Simulation summary

| crystal | space group | system | method | remark | calculated min. direct gap [eV] | experiment |
|---|---|---|---|---|---|---|
| lead dioxide (PbO2) | #62 | (0 0 1)-oriented surface, 8.5 Å film | HSE06 | doubtful: the cells may differ in a second way, such as a distortion that only some of them made, so their differences needn't come from the stated change | 1.565 | - |
| Cu2GeS2Se(0 1 0) surface | #44 | 16.8 Å film | HISS | - | 1.181 | - |
| K3LaF6 | #12 | - | r2SCAN+SOC | - | 6.669 | - |
| InSe2 | C2/m | sheet, 3 layers | r2SCAN+D3(BJ) | - | 0.921 | - |
| tricalcium aluminate (Ca3Al2O6) | #139 | (1 0 1)-oriented surface, 10.8 Å film | HISS | - | 5.729 | - |
| KCaBiI6 | P312 | (11-20) surface, 11.8 Å film | HSE12s | - | 2.702 | - |
| post-perovskite MgGeO3 | Cmcm | (110) surface, 8.1 Å film | r2SCAN | - | 2.675 | bulk MgGeO3 (Pbca): optical gap 5.68 eV (polycrystal, 295 K, diffuse reflectance) |
| sodium hydrogen difluoride (NaHF2) | #58 | (0 0 1)-oriented surface, 8.6 Å film | HSE06 | - | 8.568 | - |
| Sn3S4Se2 | #12 | - | GLLB-SC | - | 1.822 | - |
| SrLa2S2F4(1 0 0) surface | #139 | 8.0 Å film | HISS | - | 4.049 | - |
| Pb4CdS5(1 1 0) surface | #79 | 6.5 Å film | TM | - | 2.081 | - |
| Sc2Se3 | P-3m1 | sheet, 1 layer | r2SCAN+D3(BJ) | - | 2.296 | bulk Sc2Se3 (Fddd): band gap 2.13 eV |
| IGZO (InGaZnO4) | #160 | (11-20)-oriented surface, 5.0 Å film | HSE06+D3(BJ) | doubtful: the cells may differ in a second way, such as a distortion that only some of them made, so their differences needn't come from the stated change | 2.630 | bulk InGaZnO4 (R-3m): band gap 3.5 eV (single crystal) |
| MgHg2ZnS4(11-20) surface | #160 | 6.0 Å film | r2SCAN | - | 2.073 | - |
| CsPdBr3(0 1 0) surface | #12 | 21.4 Å film | r2SCAN+SOC | - | 1.576 | - |
| zinc telluride (ZnTe) | - | (1 1 0)-oriented surface, 12.8 Å film | HSE06@PBE | - | 2.460 | bulk ZnTe (F-43m): band gap 2.39 eV (2 K) |
| CoPTe(0 1 0) surface | #29 | 5.8 Å film | GW (G0W0 from PBE) | - | 1.004 | - |
| Ca4PbTe5(1 1 0) surface | #139 | 9.5 Å film | HSE06 | - | 1.748 | - |
| Y2SnTe4(0 0 1) surface | #12 | 13.5 Å film | r2SCAN+D3(BJ)-ATM | - | 1.114 | - |
| Si2CSn | Fmm2 | (100) surface, 5.5 Å film | HISS | - | 1.110 | - |
| In4GaAs5(1 0 0) surface | #82 | 14.2 Å film | HISS | - | 1.478 | In0.8Ga0.2As (alloy, zinc blende, F-43m): band gap 0.52 eV (film, 300 K, photoluminescence) |
| Li2BaSiTe4(1 0 0) surface | #121 | 3.7 Å film | HSE06 | - | 2.393 | - |
| CaAlSiN3 | P21 | (100) surface, 9.8 Å film | N12-SX | - | 3.290 | bulk CaAlSiN3 (orthorhombic, Cmc21): band gap 4.91 eV |
| CuAlSSe(0 1 0) surface | #9 | 3.8 Å film | HLE16 | - | 3.489 | - |